DFT results

Formula & Space group & Case & Method & Remark & Result & expt. \\
\hline
α-B & R$\bar{3}$m, rhombohedral & uniaxial ε_[11$\bar{2}$0] = +1.5%, ε$_⊥$ = 0 & HSE06 & - & computed smallest direct gap 2.704 eV & B (amorphous): smallest direct gap = 1.38 eV (film, from spectral dependence of imaginary permittivity, optical constants) \\
monoclinic Cd$_3$S$_2$Te$_2$Zn & Cm, monoclinic & - & optB88-vdW & - & computed smallest direct gap 0.416 eV & - \\
γ-NOTa & - & -2.4% (100) biaxial strain & HSE06 & - & computed smallest direct gap 3.531 eV & unstrained NOTa (C2/m): smallest direct gap = 2.59 eV (powder, optical) \\
trigonal CaH$_2$S$_2$ & P$\bar{3}$m1, trigonal & - & r²SCAN+rVV10 & - & computed smallest direct gap 4.256 eV & - \\
monoclinic Mg$_2$Nb$_2$S$_7$ & C2/m, monoclinic & - & HISS+SOC & - & computed smallest direct gap 1.935 eV; hole mass (harmonic mean over directions) 0.985 m_e & - \\
Mg3Cd2Se5 & I-4m2 & on the lattice of Mg3Hg2Se5 & PBEsol & - & computed smallest direct gap 1.437 eV & - \\
rhombohedral Be$_2$Se$_4$TeZn$_3$ & R3m, rhombohedral & - & PBEsol & - & computed smallest direct gap 1.530 eV & - \\
orthorhombic CdO$_6$PtSn$_2$ & Cmmm, orthorhombic & uniaxial ε_[001] = +1.5%, ε$_⊥$ = 0 & HSE06 & doubtful & computed smallest direct gap 1.402 eV & - \\
rhombohedral Ge$_2$Si$_7$Sn & R3m, rhombohedral & - & MS-B86bl & - & computed smallest direct gap 0.654 eV & - \\
cubic IK$_2$O$_6$Y & Fm$\bar{3}$m, cubic & +3% (001) biaxial strain & PBEsol & - & computed smallest direct gap 1.876 eV & - \\
LiCa2PO & P4/mmm & - & r²SCAN50 & - & computed smallest direct gap 3.498 eV & - \\
AuIrS2 & R-3m & on the lattice of AgIrS2 & TPSS & - & computed smallest direct gap 1.319 eV & - \\